Simulation summary

Zr3Mn2Ga6 (space group Pmmn) by DFT-r2SCAN → D(E) averaged from about 0.4 eV below to about 0.4 eV above E_F 0.475 states/eV per atom, spin polarization near E_F -15.82 %, largest on-site spin moment 2.818 μB
TaMoS4 (space group P-6m2), rhenium atom occupying a molybdenum lattice site, 1 in 4 by PBE+D3(BJ) → D(E) averaged from about 0.4 eV below to about 0.4 eV above E_F 0.413 states/eV per atom
Pt6Ag5Au (space group I4/mmm) by DFT-PBEsol (remark: doubtful) → D(E) averaged from about 0.4 eV below to about 0.4 eV above E_F 0.746 states/eV per atom
Zr3Cu2Zn (space group Fd-3m), neutral zinc on the zirconium site, 24-atom cell by DFT-PBE → D(E) averaged from about 0.4 eV below to about 0.4 eV above E_F 0.963 states/eV per atom
MgHg2N2 (space group P-3m1) by DFT (LDA) → D(E) averaged from about 0.4 eV below to about 0.4 eV above E_F 0.477 states/eV per atom
HfZrTaSe6, neutral Se vacancy (next to 1 Hf and 2 Zr) in a sheet, 27-atom cell by DFT-r2SCAN → D(E) averaged from about 0.4 eV below to about 0.4 eV above E_F 0.387 states/eV per atom
CoS2 (space group Pa-3) by DFT-PBEsol → D(E) averaged from about 0.4 eV below to about 0.4 eV above E_F 0.569 states/eV per atom, spin polarization near E_F 24.89 %, largest on-site spin moment 0.721 μB [experiment: ordered moment 0.85 μB (for Co, neutron diffraction)]
Pt3SSe5 (space group P3m1) by DFT-r2SCAN → D(E) averaged from about 0.4 eV below to about 0.4 eV above E_F 0.199 states/eV per atom
WTiO4 (space group Cm), Nb substituting for W (site 1 of 2), 16.7% Nb by DFT-PBEsol → D(E) averaged from about 0.4 eV below to about 0.4 eV above E_F 0.250 states/eV per atom
TaNbWS6 (space group Cm) by optB88-vdW (remark: doubtful: the average over energy may be far from the value at the Fermi level itself, and can even change the other way) → D(E) averaged from about 0.4 eV below to about 0.4 eV above E_F 0.385 states/eV per atom
MoAl5 (space group P-1) by DFT (LDA) → D(E) averaged from about 0.4 eV below to about 0.4 eV above E_F 0.246 states/eV per atom
delta-AuSn (space group P63/mmc) by rev-vdW-DF2 → D(E) averaged from about 0.4 eV below to about 0.4 eV above E_F 0.348 states/eV per atom